Computed values

Within rev-vdW-DF2, ScAg2F5 (Immm) is found to have a volume of 14.6 Å³ per atom.
As2S3 (Pnma) was studied in PET-OMAD-S+D3(BJ) (machine-learned potential), where its volume equals 19.1 Å³ per atom. Experiment gives As2S3 (P21/c) a volume of 23.38 Å³/atom (diffraction).
Within PET-MAD-S 1.6 (machine-learned potential), BaSrGa (F-43m) is found to have a volume of 43.2 Å³ per atom.
KBr (Cmcm) was studied in PBEsol, where its volume equals 43.6 Å³ per atom. Experiment gives KBr (Fm-3m) a volume of 35.94 Å³/atom (diffraction).
AlNi6Zr (P4/mmm) was studied in HISS, where its volume equals 11.7 Å³ per atom.
Within PET-OMAD-S (machine-learned potential), Al2Ga2InSb5 (I-4m2) is found to have a volume of 29.9 Å³ per atom.
Ge5SSe2Te2 (R3m) (ε_biax = +1% in the (0001) plane) was studied in r2SCAN, where its volume equals 25.0 Å³ per atom.
Within HSE06, L12 TiAl3 (Pm-3m) is found to have a volume of 15.5 Å³ per atom.
Rh3Al (I4/mmm) was studied in r2SCAN, where its volume equals 13.7 Å³ per atom.
Within r2SCAN, Al3CuNiRh (Amm2) is found to have a volume of 13.1 Å³ per atom.
BaSb2O6 (P-31m) was studied in PBEsol, where its volume equals 15.7 Å³ per atom. Experiment gives it a volume of 15.59 Å³/atom (294 K, diffraction).
RbPBr6 (C2/m) (-1.5% biaxial strain in the (001) plane) was studied in MS1, where its volume equals 36.2 Å³ per atom.